antifluorite Na2Se (under an applied pressure of 1 GPa) was studied in vdW-DF, where its cell volume per atom equals 26.8 Å^3/atom. Measurements on Na2Se (Fm-3m) at ambient pressure find a volume of 26.31 Å³/atom (diffraction).
3C-SiC (space group F-43m, #216) (+2% strain applied along the [110] axis) was studied in GGA-PBEsol, where its cell volume per atom equals 10.5 Å^3/atom. In experiments on unstrained SiC (F-43m), the volume is 10.35 Å³/atom (diffraction).
Within r²SCAN, Au (under an applied pressure of 4 GPa) is found to have a cell volume per atom of 17.1 Å^3/atom. Experiment gives Au (Fm-3m) at ambient pressure a volume of 16.96 Å³/atom (diffraction).
CuAu-ordered GaAs0.5P0.5 was studied in revPBE+D3(BJ), where its cell volume per atom equals 21.2 Å^3/atom.
ordered Ga0.5Al0.5P (space group P3m1, #156) (+2% (0001) biaxial strain) was studied in r²SCAN, where its cell volume per atom equals 21.2 Å^3/atom.
CaPbSe2 (space group P4/mmm, #123) was studied in GGA-PBEsol, where its cell volume per atom equals 27.1 Å^3/atom.
B2 IrAl (space group Pm-3m) was studied in r²SCAN, where its cell volume per atom equals 13.4 Å^3/atom.
Within GGA-PBEsol, β-Mg2Si (+1.5% strain applied along the [001] axis) is found to have a cell volume per atom of 21.3 Å^3/atom. As measured, unstrained Mg2Si (Fm-3m) has a volume of 21.22 Å³/atom (diffraction).
BeZnTe2 (space group P-4m2, #115) was studied in GGA-PBEsol, where its cell volume per atom equals 24.9 Å^3/atom.
Within GGA-PBEsol, beta-NaN3 (+2% strain applied along the [0001] axis) is found to have a cell volume per atom of 14.6 Å^3/atom.
KNa2Sb (space group Fm-3m, #225) (under an applied pressure of 6 GPa) was studied in GGA-PBEsol, where its cell volume per atom equals 23.4 Å^3/atom.
Within PET-MAD-S 1.6 (machine-learned potential), MgGeO3 (space group R-3c, #167) is found to have a cell volume per atom of 10.9 Å^3/atom. Measurements on MgGeO3 (C2/c) find a volume of 10.88 Å³/atom (293 K, diffraction).
Within vdW-DF-C09, Ti2Ga (space group P63/mmc, #194) (-4.5% (0001) biaxial strain) is found to have a cell volume per atom of 14.7 Å^3/atom. In experiments on unstrained Ti2Ga (P63/mmc), the volume is 16.15 Å³/atom (diffraction).
Within SevenNet-0 (machine-learned potential), rock-salt SnAs (space group Fm-3m, #225) (-1% strain applied along the [001] axis) is found to have a cell volume per atom of 24.5 Å^3/atom.
Within AM05, K2HI (space group P4/mmm, #123) is found to have a cell volume per atom of 38.7 Å^3/atom.
ordered ZnS0.5Te0.5 (space group P3m1, #156) (-3% (0001) biaxial strain) was studied in GGA-PBEsol, where its cell volume per atom equals 22.4 Å^3/atom.
Within PET-OMAD-S (machine-learned potential), tetragonal PdO (space group P42/mmc, #131) is found to have a cell volume per atom of 12.3 Å^3/atom. When it is measured, the volume is 12.23 Å³/atom (diffraction).
Within r²SCAN, SrB6 (space group Pm-3m, #221) is found to have a cell volume per atom of 10.5 Å^3/atom.
zinc-blende BeTe was studied in revTPSS, where its cell volume per atom equals 22.5 Å^3/atom.
trigonal Ti2C (space group R-3m, #166) was studied in GGA-PBEsol, where its cell volume per atom equals 12.8 Å^3/atom.
Within GGA-PBEsol, CsAu (space group Pm-3m, #221) is found to have a cell volume per atom of 35.7 Å^3/atom. Experimentally, CsAu (Pm-3m) has a volume of 38.71 Å³/atom (diffraction).
Nb4CN3 (space group P4/mmm) was studied in GGA-PBEsol, where its cell volume per atom equals 10.6 Å^3/atom.
Within GGA-PBEsol, NiSi3P4 (space group I-42m) is found to have a cell volume per atom of 17.2 Å^3/atom. Experiment gives NiSi3P4 (I-42m) a volume of 17.22 Å³/atom (diffraction).
Pt was studied in r²SCAN, where its cell volume per atom equals 15.3 Å^3/atom. Measurements on it find a volume of 15.09 Å³/atom (diffraction).
Within MS2, B3 AlP is found to have a cell volume per atom of 20.5 Å^3/atom.
perovskite KMgF3 (space group Pm-3m, #221) (under an applied pressure of 6 GPa) was studied in PET-OMat-S (machine-learned potential), where its cell volume per atom equals 12.3 Å^3/atom. When KMgF3 (Pm-3m) at ambient pressure is measured, the volume is 12.70 Å³/atom (diffraction).
Within PET-MAD-S 1.6 (machine-learned potential), PdTe2 (space group P-3m1, #164) is found to have a cell volume per atom of 25.3 Å^3/atom. As measured, it has a volume of 23.90 Å³/atom (113 K, diffraction).
Within PET-OMAD-S (machine-learned potential), Ru2IrNi (space group P-6m2, #187) is found to have a cell volume per atom of 12.9 Å^3/atom.
fcc Ca (space group Fm-3m, #225) (under an applied pressure of 0.5 GPa) was studied in GGA-PBE, where its cell volume per atom equals 39.2 Å^3/atom. As measured, Ca (Fm-3m) at ambient pressure has a volume of 43.34 Å³/atom (diffraction).
Au2PdIn (space group P3m1, #156) was studied in GGA-PBEsol, where its cell volume per atom equals 17.5 Å^3/atom.
TiHfCN (space group P4/mmm, #123) was studied in PET-OMat-S (machine-learned potential), where its cell volume per atom equals 11.1 Å^3/atom.
KYTe2 (space group R-3m, #166) was studied in PET-OMAD-S (machine-learned potential), where its cell volume per atom equals 34.2 Å^3/atom.